compound	symmetry	case	lab value	method	result
RhCo3	P-6m2	Pd substituting for Rh, 11.1% Pd	-	PBEsol	cell parameter a 2.555 Å; cell parameter along the c axis 8.082 Å; average distance from the dopant site to its 12 nearest neighbors 2.576 Å; ΔV_atom/V_atom 0.250 %
orthorhombic barium chloride	-	-	a = 7.878, b = 4.731, c = 9.415 Å (diffraction, on the paper's own axes), density 3.82 g/cm³	PBE	cell parameter a 7.966 Å; lattice constant b 4.810 Å; cell parameter along the c axis 9.534 Å; volumetric mass density 3.787 g cm⁻³; average distance from each atom to its closest neighbor 3.140 Å; minimum atomic pair distance r_min 3.109 Å
GaInCu2O4	Pnnm	Cl dopant on an O site (next to 1 Cu, 1 Ga and 2 In), Cl doping level: 6.25%	-	PBE	cell parameter a 5.655 Å; lattice constant b 11.74 Å; cell parameter along the c axis 3.207 Å; average distance from the dopant site to its 4 nearest neighbors 2.557 Å; ΔV_atom/V_atom 3.741 %
HfSiO4	Cmmm	P substituting for O (next to 1 Si), 12.5% P	-	PBEsol	cell parameter a 7.478 Å; lattice constant b 6.448 Å; cell parameter along the c axis 2.999 Å; avg. dopant–NN distance 2.208 Å; ΔV_atom/V_atom 18.74 %
calcite-type sodium nitrate	-	-	a = 5.071, c = 16.818 Å (calcite type (NaNO3 structure), hexagonal cell, 296 K), density 2.257 g/cm³ (G0_1 type)	PBE	cell parameter a 5.163 Å; cell parameter along the c axis 17.04 Å; volumetric mass density 2.153 g cm⁻³; average distance from each atom to its closest neighbor 1.503 Å; mean bond length at the Na site for 6-fold coordination 2.442 Å
cubic Laves phase Ni2Hf	-	-	a = 6.906 Å (diffraction)	PBE	cell parameter a 6.923 Å
Ge5Si7	Cm	-	-	PBEsol	cell parameter a 12.98 Å; lattice constant b 3.923 Å; cell parameter along the c axis 11.06 Å; lattice parameter β (conventional cell) 115.3 degrees
ReWS2Se2	Pm	-	-	PBE+D3(BJ)	cell parameter a 5.550 Å; lattice constant b 3.185 Å; cell parameter along the c axis 12.47 Å; volumetric mass density 8.920 g cm⁻³; average distance from each atom to its closest neighbor 2.432 Å; lattice parameter β (conventional cell) 90.68 degrees
ScIn3O6	R3	Zn substituting for In (site 3 of 3), 1 in 12	-	LDA	cell parameter a 5.396 Å; cell parameter along the c axis 14.32 Å; average distance from the dopant site to its 6 nearest neighbors 2.109 Å; ΔV_atom/V_atom -1.064 %
CdHgZnTe3	P3m1	Bi substituting for Hg, under -2.4% of biaxial strain in the (0001) plane (on the ordered crystal's own axes), 1 in 4	-	PBEsol	cell parameter a 4.386 Å; cell parameter along the c axis 11.61 Å; average distance from the dopant site to its 4 nearest neighbors 3.012 Å; ΔV_atom/V_atom 3.351 %
famatinite (Cu3SbS4)	-	-	a = 5.38, c = 10.76 Å (famatinite)	PBEsol	cell parameter a 5.348 Å; cell parameter along the c axis 10.67 Å
HfMoN2	P-6m2	O substituting for N, 1 in 18	-	PBEsol	cell parameter a 2.932 Å; cell parameter along the c axis 5.766 Å; average distance from the dopant site to its 6 nearest neighbors 2.248 Å; ΔV_atom/V_atom 0.205 %